First-principles data

CrOCl (Pmmn)
functional: vdW-DF2
compression modulus: 42 GPa
expt.: bulk modulus 29 GPa (orthorhombic FeOCl-type layered ambient phase, single crystal, single-crystal x-ray diffraction in diamond anvil cell)

Pd₂TiIn (Fm-3m)
functional: DFT-r2SCAN
a-axis lattice constant: 6.401 Å
expt.: a = 6.365 Å

K₃SmGa₃B₁₂S₁₂I (P6₃22)
functional: vdW-DF3-opt2
a-axis lattice constant: 12.848 Å
lattice parameter c: 9.259 Å
expt.: a = 12.921, c = 9.318 Å (293 K, diffraction)

chalcopyrite CdGeAs₂
functional: RPBE
formation energy from the elements: -0.08 eV per atom
expt.: formation enthalpy -64.8 kJ/mol

chalcopyrite CdSnAs₂ (I-42d)
functional: DFT-PBE
a-axis lattice constant: 6.215 Å
lattice parameter c: 12.184 Å
expt.: a = 6.09, c = 11.94 Å

Na₂MnGe₂Se₆ (I4/mcm)
functional: HSEsol
formation energy from the elements: -0.76 eV per atom

perovskite KMgF₃
functional: DFT-HSE06
remark: the highest polar mode's
TO phonon frequency at Γ: 443 cm⁻¹

Sm₂Mn₃Sb₄S₁₂ (C2/m)
functional: B3LYP
remark: 4f moments left out
m_spin(Mn): 4.36 μ_B